First-principles data

[PET-MAD-S 1.6 (machine-learned potential)] BaCdPt4 (space group F-43m, No. 216), +1% biaxial strain in the (001) plane: lowest Γ-point phonon frequency excluding acoustic modes (imaginary reported as negative) = 62.34 1/cm
[r²SCAN+D3(BJ)-ATM+SOC] beta-TaNO (space group P21/c), +1.6% biaxial strain in the (010) plane, other dimensions held: strain energy = 10.81 meV/atom, ⟨σ_∥⟩ (tension positive) = 9.862 GPa
[DFT-PBEsol] ordered Hf0.5Ti0.5Se2 (space group P2_1, No. 4): polycrystalline transverse sound velocity = 2.055 km/s, θ_D from elastic constants = 245.9 K
[LAK] FeLuO3 (space group R-3c, No. 167): maximum site-projected spin moment = 4.199 μ_B; vs experimental value: FeLuO3 (P63cm): ordered moment 2.84 μB (for Fe, 6 K, neutron diffraction)
[DFT (r2SCAN)] CdSSe2TeZn3 (space group Pm, No. 6): average distance d_avg from Cd to the 4 nearest atoms = 2.626 Å, average distance d_avg from Zn to the 4 nearest atoms = 2.499 Å
[DFT-PBEsol] OSZn2 (space group I-42d, No. 122), -3.6% biaxial strain in the (100) plane, other dimensions held: ⟨σ_∥⟩ (tension positive) = -9.738 GPa
[DFT (r2SCAN)] YCu3As2 (space group P-3m1): theoretical density = 7.330 g/cc, average distance from each atom to its closest neighbor = 2.550 Å, lattice parameter a = 4.089 Å, lattice parameter c = 6.716 Å, mean As-site bond distance (CN = 3) = 2.460 Å
[OFR2] hexagonal CW: average DOS within approximately ±0.2 eV of the Fermi level = 0.144 states/eV per atom
[hybrid DFT (HSE06)] Ag2Ga2S3Te (space group C2, No. 5), -3% biaxial strain in the (001) plane: lowest Γ-point phonon frequency excluding acoustic modes (imaginary reported as negative) = 26.85 1/cm
[DFT-PBEsol] ZnGeN2 (space group I-42d), +1% biaxial strain in the (001) plane: average volume per atom = 11.4 Å³/atom; vs experimental value: unstrained ZnGeN2 (Pna21): volume 11.40 Å³/atom (diffraction)
[r²SCAN+rVV10] NiO4W (space group P2/c, No. 13), -3% biaxial strain in the (100) plane (remark: not the ground state): net magnetization = 0.33 μB/atom
[LAK] MgCd2SSe2 (space group P3m1) (remark: doubtful: it includes the strain energy of another functional's geometry): heat of formation = -0.92 eV atom⁻¹
[r²SCAN+D3(BJ)-ATM] cinnabar-type HgSe, +3% biaxial strain in the (11-20) plane: strain energy = 6.313 meV/atom, ⟨σ_∥⟩ (tension positive) = 1.169 GPa
[hybrid DFT (HSE06)] Ba3Hf2S7 (space group I4/mmm, No. 139): calculated lowest direct band-gap energy E_dir = 1.852 eV
[DFT (r2SCAN)] N6VZr5 (space group P-3m1, No. 164) (remark: not the ground state; doubtful): theoretical density = 7.115 g/cc, average distance from each atom to its closest neighbor = 2.246 Å, lattice parameter a = 3.204 Å, lattice parameter c = 15.52 Å, mean V-site bond distance (CN = 6) = 2.168 Å
[hybrid DFT (HSE06)] AgAuSn (space group F-43m, No. 216): average volume per atom = 22.5 Å³/atom